First-principles data

According to DFT (PBEsol), Ti substituting for Sc (site 2 of 3) in Sc3In2AlN6 (Pmm2) (1 in 12) (remark: doubtful) has a total spin magnetic moment of the cell of 0.430 μ_B and a highest spin moment of any atom of 0.105 μ_B.
At the hybrid DFT (HSE06) level, a substitutional Cd impurity at the Bi site in triclinic BiO6VZn2 (P-1) (1 in 4) shows a substitution energy E_sub of 2.4 eV.
According to DFT (PBEsol), a substitutional Au impurity at the Al site in zinc-blende AlN (1 in 16) has a substitution energy E_sub of 7.7 eV.
At the BLYP level, cubic CoRuTaZn (110) (F-43m) (8.5 Å film) (remark: doubtful: it includes the strain energy of another functional's geometry) shows a surface energy per unit area of 1.8 J m⁻².
At the DFT (r2SCAN) level, rhombohedral SnY4Zn3 (R-3m) shows a mean density of states in a window of roughly ±0.4 eV centred on E_F of 0.596 states/eV per atom.
According to hybrid DFT (HSE06), the neutral In vacancy in orthorhombic Ca5Cu2In (Fmmm) (32-atom cell) has a mean density of states in a window of roughly ±0.4 eV centred on E_F of 0.548 states/eV per atom.
According to DFT (PBEsol), hexagonal CoV (10-10) (P63/mmc) (4.1 Å film) has a net magnetic moment μ of 0.1 μB per atom.
According to hybrid DFT (HSE06), ZrV3Mo2N6 (P3m1) has a ΔH_f of -0.8 eV atom⁻¹.
According to PET-OMAD-S (machine-learned potential), monoclinic MoN3Y (001) (C2/c) (8.6 Å film) has a surface energy per unit area of 1.5 J m⁻².
At the DFT (PBEsol) level, neutral interstitial H in cubic AuCo4Nb (F-43m) (24-atom cell, from the pure elements) shows a defect formation energy of 0.2 eV.
At the MS-B86bl level, tetragonal Ag8Sn (I4/mmm) shows a calculated bandgap energy of 0.0 eV.
According to revTPSS, neutral interstitial H in monoclinic Ge2SSnTe2 (Pm) (24-atom cell, from the pure elements) (remark: doubtful: it includes the strain energy of another functional's geometry) has a defect formation energy of 1.2 eV.
According to r²SCAN+D3(BJ), a sheet of ZrSeHI (R3m) (2 layers) (remark: doubtful) has an EA of 2.6 eV.
According to DFT (r2SCAN), tetragonal CuTiZr (I4mm) has a mean density of states in a window of roughly ±0.2 eV centred on E_F of 0.572 states/eV per atom and an average electron speed at the Fermi level of 3.444 10⁵ m/s.
According to DFT (r2SCAN), hexagonal MnNi5 (10-10) (P-62m) (3.7 Å film) has a mean density of states in a window of roughly ±0.2 eV centred on E_F of 0.759 states/eV per atom, a spin polarization around the Fermi energy of -63.36 % and a highest spin moment of any atom of 3.664 μ_B.
According to HISS, C substituting for N (4-fold site) in Li4Ca3Si2N6 (C2/m) (1 in 12) has a calculated energy separation between the highest filled and lowest empty states of 2.053 eV, a total spin magnetic moment of the cell of 1 μ_B and a highest spin moment of any atom of 0.444 μ_B.
At the DFT (PBEsol) level, the (100) surface of Gd2S3-type Sc2O3 (Pnma) (11.2 Å film) shows a surface energy per unit area of 0.7 J m⁻².
At the DFT (r2SCAN) level, monoclinic Mn2S4Ti (010) (C2/m) (6.6 Å film) shows a calculated bandgap energy of 0.6 eV.
At the r²SCAN+D3(BJ) level, the neutral Ga vacancy (next to 1 In and 3 Te) in trigonal Ga2InSe2Te (P3m1) (48-atom cell) shows an average outward breathing displacement of the defect's nearest neighbours of -0.544 angstrom and a maximum atomic displacement in the host lattice of 1.019 angstrom.
According to HSE06+D3(BJ), a neutral Ta vacancy in TaPt2SSe5 (Cm) (36-atom cell) has a mean density of states in a window of roughly ±0.4 eV centred on E_F of 0.147 states/eV per atom.
At the DFT (r2SCAN) level, monoclinic BiGaSr4 (110) (C2/c) (15.1 Å film) (remark: doubtful: a label or description may not fit the structure that was computed) shows a mean density of states in a window of roughly ±0.2 eV centred on E_F of 0.487 states/eV per atom.
At the MACE-MPA-0 (machine-learned potential) level, monoclinic AsCaP (Pm) shows a Hill-averaged shear modulus G_H of 24.68 GPa, a VRH Young's modulus of 63.21 GPa, an alloy formation enthalpy from the P21/m parent compounds CaAs2 and CaP2 of 35.5 meV/atom, a Voigt-Reuss-Hill Poisson ratio ν_VRH of 0.281, a speed of sound (longitudinal, polycrystalline) of 4.667 km/s and a polycrystalline transverse sound velocity of 2.576 km/s.
At the DD-r²SCANH level, Na substituting for Ag in AgNCO (Cmcm) (25% Na) shows a calculated widest band gap in the vicinity of the Fermi level of 5.274 eV and a calculated energy separation between the highest filled and lowest empty states of 5.274 eV. As measured, undoped AgNCO (Cmcm) has an optical gap of 4.0 eV (optical).
According to DFT (PBEsol), Ge substituting for Zn in wurtzite ZnTe (P63mc) (1 in 18) has a calculated widest band gap in the vicinity of the Fermi level of 0.724 eV and a calculated energy separation between the highest filled and lowest empty states of 0.724 eV. Measurements on ZnTe (P63mc) find a band gap of 2.3 eV (nanostructure, micro-photoluminescence of single nanowires at room temperature).